Simulation summary

monoclinic Ca2Mn3O8 (space group C2/m) | WC | mean atomic volume: 11.4 A^3/atom; vs experiment: volume 11.53 Å³/atom (diffraction)
Mo3RuCN3 (space group P3m1) | SevenNet-l3i5 (machine-learned potential) | mean atomic volume: 10.5 A^3/atom
orthorhombic BaCaAu2Si2 (space group Pmm2) | PET-OMAD-S (machine-learned potential) | mean atomic volume: 24.0 A^3/atom
hexagonal NaTlO (space group P63mc), (0001)-plane biaxial strain: +1% | PET-OMat-S (machine-learned potential) | mean atomic volume: 21.6 A^3/atom
monoclinic ZnI2O6 (space group P21), (001)-plane biaxial strain: +0.75% | PET-MAD-S 1.6 (machine-learned potential) | mean atomic volume: 14.7 A^3/atom
orthorhombic Ti5Nb (space group Pmm2), (001)-plane biaxial strain: -2% | DFT (PBEsol) | mean atomic volume: 16.3 A^3/atom
rutile GeO2 (space group P42/mnm), +2% uniaxial strain along [100] | DFT-LDA | mean atomic volume: 9.1 A^3/atom; vs experiment: unstrained GeO2 (P42/mnm): volume 9.20 Å³/atom (diffraction)
strontiofluorite (strontium fluoride), (110)-plane biaxial strain: -1.6% | MACE-MPA-0 (machine-learned potential) | mean atomic volume: 16.6 A^3/atom; vs experiment: unstrained SrF2 (Fm-3m): volume 15.54 Å³/atom (diffraction)
B2 rhodium aluminide (space group Pm-3m) | DFT (PBEsol) | mean atomic volume: 13.1 A^3/atom
hexagonal MnFeAs (space group P-62m), (0001)-plane biaxial strain: -2% | DFT (PBEsol) | mean atomic volume: 12.3 A^3/atom; vs experiment: unstrained MnFeAs (P-62m): volume 13.38 Å³/atom (diffraction)
orthorhombic AuBiF4 (space group Cmmm) | DFT-LDA (remark: doubtful: it relaxed to a cell whose proportions differ from the given one's by over 8%) | mean atomic volume: 17.5 A^3/atom
B2 ZrRu (space group Pm-3m) | MACE-MPA-0 (machine-learned potential) | mean atomic volume: 17.6 A^3/atom; vs experiment: volume 17.21 Å³/atom (diffraction)